{"formula": "Ag3Sn", "sg": "Pmmn", "case": "(100) surface, 9.6 Å film", "xc": "GGA-PBE", "work function Φ [eV]": 4.4}
{"formula": "Sn2Si3C2Ge3", "sg": "R3m", "case": "(11-20)-oriented surface, thickness t = 5.6 Å", "xc": "r2SCAN meta-GGA", "density of states N(E) averaged over approximately EF ± 0.2 eV [states/eV per atom]": 0.285}
{"formula": "CoNi2Si6", "sg": "Immm", "case": "(001)-oriented surface, thickness t = 11.3 Å", "xc": "MACE-MPA-0 (machine-learned potential)", "surface energy [J m⁻²]": 1.3}
{"formula": "KSn2Cl5", "sg": "Fmmm", "case": "neutral Li(i) defect, supercell size: 32 atoms", "xc": "r2SCAN meta-GGA", "total spin moment per cell [μ_B]": 1, "largest on-site spin moment [μ_B]": 0.124}
{"formula": "YScInN3", "sg": "P3m1", "case": "(11-20) surface, 6.6 Å film", "xc": "GGA-PBEsol", "electron affinity χ [eV]": 2.9}
{"formula": "Tl2Ti2AsPSe10", "sg": "Cm", "case": "freestanding sheet, 2 ML", "xc": "DFT-LDA", "cleavage energy Ecl [J m⁻²]": 0.3}
{"formula": "PbSe", "sg": "Cmcm", "case": "freestanding sheet, 4 ML", "xc": "HSE06@PBE", "theoretical band-gap energy [eV]": 1.3, "expt.": "bulk PbSe (Fm-3m): band gap 0.26 eV (295 K, optical absorption edge)"}
{"formula": "1T'-MoTe2", "case": "freestanding sheet, 1-layer slab", "xc": "PBE+D3(BJ)", "work function Φ [eV]": 4.4, "expt.": "MoTe2 (1T' (monoclinic), P21/m): work function 4.5 eV (film, UPS)"}
{"formula": "WS2", "case": "neutral V(S) defect in a sheet, supercell size: 36 atoms", "xc": "GGA-PBEsol", "ionization energy [eV]": 5.8}
{"formula": "ZrTiSe2Te2", "sg": "Pm", "case": "sheet, 3 layers", "xc": "optB86b-vdW", "remark": "doubtful", "work function Φ [eV]": 5.2}
{"formula": "Rh3Al", "sg": "P63/mmc", "xc": "DFT-LDA", "density of states N(E) averaged over approximately EF ± 0.4 eV [states/eV per atom]": 0.938}
{"formula": "NbReS3Te", "sg": "P3m1", "xc": "PBE+D3(BJ)", "remark": "doubtful: the average over energy may be far from the value at the Fermi level itself, and can even change the other way", "density of states N(E) averaged over approximately EF ± 0.4 eV [states/eV per atom]": 0.630}
{"formula": "PdAl2", "sg": "Fm-3m", "case": "(311)-oriented surface, thickness t = 7.1 Å", "xc": "DFT-LDA", "work function Φ [eV]": 4.6}
{"formula": "MgHf2O5", "sg": "Cmcm", "case": "(001) surface, 10.5 Å film", "xc": "GGA-PBE", "average nearest-neighbor distance ⟨dNN⟩ [Å]": 1.974, "film thickness t from the outermost nuclear positions [Å]": 9.445, "shortest nearest-neighbor distance [Å]": 1.850}
{"formula": "2H-ScCuO2", "case": "(11-20)-oriented surface, thickness t = 8.0 Å", "xc": "r2SCAN meta-GGA", "electron affinity χ [eV]": 1.7}
{"formula": "Zn2GeSiN4", "sg": "Pc", "case": "neutral V(N) defect (site 2 of 4), 32-atom cell, chemical potentials of the pure elements", "xc": "SevenNet-l3i5 (machine-learned potential)", "defect formation enthalpy ΔHf [eV]": 3.5}
{"formula": "InGa2AlSb4", "sg": "P3m1", "xc": "PET-MAD-S 1.6+D3(BJ) (machine-learned potential)", "elastic constant C44 [GPa]": 20.88, "polycrystalline Poisson's ratio ν (Hill average)": 0.275, "calculated Vickers hardness (empirical relation) [GPa]": 3.940, "polycrystalline P-wave velocity [km s⁻¹]": 3.977, "aggregate shear-wave velocity VS [km s⁻¹]": 2.217, "ΘD (elastic) [K]": 236.4}
{"formula": "MgCdZn2O4", "sg": "I4/mmm", "xc": "GGA-PBE", "formation energy from the elements [eV/atom]": -1.6}
{"formula": "HfTi2N2O", "sg": "I4mm", "case": "(110)-oriented surface, thickness t = 4.3 Å", "xc": "DFT-LDA", "work function Φ [eV]": 3.1}
{"formula": "NbWS4", "sg": "Pmma", "xc": "optB88-vdW", "density of states N(E) averaged over approximately EF ± 0.4 eV [states/eV per atom]": 0.509}
{"formula": "HfGe2N4", "sg": "R3m", "case": "neutral V(Hf) defect (4-fold site), 28-atom cell, chemical potentials of the pure elements", "xc": "SevenNet-0 (machine-learned potential)", "defect formation enthalpy ΔHf [eV]": 10.8}
{"formula": "4H-Ge", "sg": "P63/mmc", "case": "(0001) surface, 19.7 Å film, hydrogen-capped", "xc": "HSE06 hybrid DFT", "theoretical min. direct gap [eV]": 0.798}
{"formula": "TiMoSe4", "sg": "P-6m2", "case": "neutral V(Mo) defect, supercell size: 24 atoms", "xc": "PBE+D3(BJ)", "density of states N(E) averaged over approximately EF ± 0.4 eV [states/eV per atom]": 0.597}
{"formula": "α-LiAlO2", "sg": "R-3m", "case": "(11-20) surface, 12.7 Å film", "xc": "MACE-MPA-0 (machine-learned potential)", "surface energy [J m⁻²]": 1.9}
{"formula": "monoclinic ZrO2", "sg": "P21/c", "xc": "GGA-PBE", "remark": "doubtful: it includes the strain energy of another functional's geometry", "formation energy from the elements [eV/atom]": -3.5, "expt.": "formation enthalpy -261.5 kcal/mol (monoclinic, 298 K)"}
{"formula": "Hf3C2N", "sg": "Immm", "case": "(010) surface, 4.6 Å film", "xc": "SevenNet-0 (machine-learned potential)", "surface energy [J m⁻²]": 1.5}
{"formula": "SnGeO4", "sg": "P-421m", "xc": "GGA-PBEsol", "volume [Å³ per atom]": 11}
{"formula": "ZrHfN2", "sg": "P4/mmm", "xc": "DFT-LDA", "remark": "doubtful: it includes the strain energy of another functional's geometry", "formation energy from the elements [eV/atom]": -2.4}
{"formula": "Mg5ZnO6", "sg": "C2/m", "xc": "GGA-PBE", "shortest nearest-neighbor distance [Å]": 2.110}
{"formula": "BiSbI6", "case": "freestanding sheet", "xc": "PBE0@PBE", "electron affinity χ [eV]": 3.5}
{"formula": "LiIO3", "sg": "P63", "xc": "GGA-PBEsol", "remark": "doubtful", "formation energy from the elements [eV/atom]": -1.0, "expt.": "formation enthalpy -120.31 kcal/mol (298 K)"}
{"formula": "AgInSn", "sg": "P3m1", "case": "(11-20) surface, 6.7 Å film", "xc": "PET-OMat-S (machine-learned potential)", "surface energy [J m⁻²]": 0.3}